Computed values

Within r2SCAN+rVV10, a (001) slab of DyCuOSe (space group P4/nmm) is found to have a surface energy of 1.0 J m-2.
Within r²SCAN, intermetallic LiPu4Ir3 (space group I4/mcm) (remark: the magnetic order is undecided) is found to have a magnetic moment per atom of 0.0 Bohr magnetons per atom.
intermetallic Ti2MnBe (space group Fm-3m) was studied in r²SCAN, where its heat of formation equals -0.1 eV/atom.
Within r²SCAN, a (0001) slab of indium titanium nitride InTi4N3 (space group P63/mmc) is found to have a surface energy of 1.8 J m-2.
Within GW (G₀W₀@r2SCAN), potassium bisulfide (KSH) (space group P21/m) is found to have a computed VBM–CBM gap of 6.0 eV.
Within r²SCAN, a (211) slab of intermetallic FeNi8 (space group I4/mmm) is found to have a surface energy of 2.5 J m-2.
Within r2SCAN+rVV10, Sc2GeSe (space group I41/amd) (temperature: 300) is found to have a relative weight of four-phonon processes in the scattering of heat-conducting phonons at room temperature (r2SCAN Boltzmann transport) of 9.0 % and a Λ50 at room temperature (phonon BTE, r2SCAN) of 36.3 nm.
Within r²SCAN, cubic perovskite strontium chromite (space group Pm-3m) is found to have a second-largest principal plasma energy ħω_p as a fraction of the largest of 0.36, a solar absorptance of a flat surface of 71 %, a luminous transmittance in daylight (10 nm film) of 61 %, a negative of the ratio of the real to the imaginary part of the permittivity at 633 nm of 0.00, a reflectivity R(λ = 633 nm) of 21 % and a mean interband contribution to Im ε between 800 and 2500 nm of 0.8.
Within r²SCAN, CaIn10O16 (space group R3m) is found to have a mass per unit volume of 6.32 g cm⁻³, a decomposition energy ΔEd (compound minus competing phases) of 90 meV atom⁻¹ and an atomization energy per atom of 4.52 eV/atom.
NaGaTe2 (space group I4/mcm) was studied in r2SCAN's bands fitted to HSE06's (with spin-orbit coupling), where its bandgap of the input band structure (HSE06 with SOC) equals 0.83 eV.
Within r²SCAN, intermetallic Zr5Ni4Al (space group P4/m) is found to have a mass per unit volume of 7.01 g cm⁻³, a decomposition energy ΔEd (compound minus competing phases) of 15 meV atom⁻¹, an atomization energy per atom of 5.53 eV/atom and a DOS(EF) of 0.59 per eV per atom.
Measurements on CaTe3O8 (C2/c) find a refractive index of 2.095 (carlfriesite, single crystal, at 589 nm) and a size of the birefringence of 0.208 (at 589 nm, difference of the sodium-light indices of Williams and Gaines). CaTe3O8 (space group C2/c) (gap: HSE06, wavelength: 589, thickness: 500) was studied in r2SCAN with independent particles and HSE06's gap, at long wavelengths, where its long-wavelength refractive index (IPA) equals 2.10 and its IPA birefringence Δn(0) in the static limit equals 0.158.